Calculated properties

Crystal & Symmetry & Case & Method & Remark & Magnetic moment [μB per atom] & measured \\
\hline
tetragonal K3CrF7 & P4/mbm, tetragonal & ε_[100] = -1.5%, uniaxial & revPBE & - & 0.18 & - \\
monoclinic Na2ScCoF7 & C2/m, monoclinic & - & DFT-r2SCAN & - & 0.00 & - \\
cubic FePb2TaO6 & Fm-3m, cubic & - & revPBE & not the ground state & 0.50 & - \\
monoclinic CoCl2 & C2/m, monoclinic & lattice parameters set to MnCl2 values & optB88-vdW & - & 0.00 & - \\
orthorhombic Na4AuCoO5 & Cmcm, orthorhombic & - & DFT-r2SCAN & - & 0.00 & - \\
monoclinic Cs2Ni2Cl3I3 & Cm, monoclinic & magnetic ordering: ferromagnetic & DFT-PBE & - & 0.40 & - \\
tetragonal LiFePO4 & I-4, tetragonal & magnetic ordering: ferromagnetic & DFT-PBE & - & 0.57 & LiFePO4 (orthorhombic olivine, Pnma): saturation moment per atom = 0.6286 μB (single crystal, in a saturating field, 5 K, pulsed-field magnetization) \\
orthorhombic K5MnF9 & Pmc21, orthorhombic & - & DFT-r2SCAN & - & 0.20 & - \\
LuZnFeO4 & R3m & - & DFT-r2SCAN & - & 0.70 & - \\
β-FeB & Pnma, orthorhombic & -1.2% isotropic strain within the (001) plane & DFT-PBE & - & 0.57 & unstrained FeB (FeB type, Pnma): saturation moment per atom = 0.56 μB (bulk magnetic measurements) \\
orthorhombic MnCoPdNi & Pmm2, orthorhombic & - & DFT-PBEsol & - & 1.53 & - \\
NiAs2O6 & P-31m & - & LDA+U & - & 0.22 & - \\
Fe3GaC & Pm-3m & - & DFT-r2SCAN & - & 1.21 & - \\
V2TaNbO8 & C2/m & -1.5% uniaxial strain along [100] & DFT-PBE & - & 0.33 & - \\
CsCuCl3 & P63/mmc & - & rev-vdW-DF2+U & - & 0.20 & - \\
orthorhombic Ba3CaV4O12 & Pmmm, orthorhombic & - & PBE+U & - & 0.20 & - \\
monoclinic Ca2MnNbO6 & P21/c, monoclinic & - & PBE+U & - & 0.40 & - \\
Ni4TiSiO8 & F-43m & - & DFT-PBE & - & 0.57 & - \\
hexagonal Co4MgGe & P-6m2, hexagonal & - & DFT-PBE & - & 0.65 & - \\
triclinic BaFe2P2O8 & P-1, triclinic & ε_[010] = +2.4%, uniaxial & DFT-r2SCAN & - & 0.62 & - \\
monoclinic In2V2O3S3 & C2, monoclinic & magnetic ordering: ferromagnetic & PBE+U & - & 0.40 & - \\
K6MnSe4 & P63mc & spins ferromagnetic & DFT-PBE & - & 0.45 & - \\
trigonal FeTe2 & P-3m1, trigonal & - & rev-vdW-DF2 & not the ground state & 0.34 & - \\
tetragonal Fe2CoPd & P4/mmm, tetragonal & - & RPBE & - & 1.99 & - \\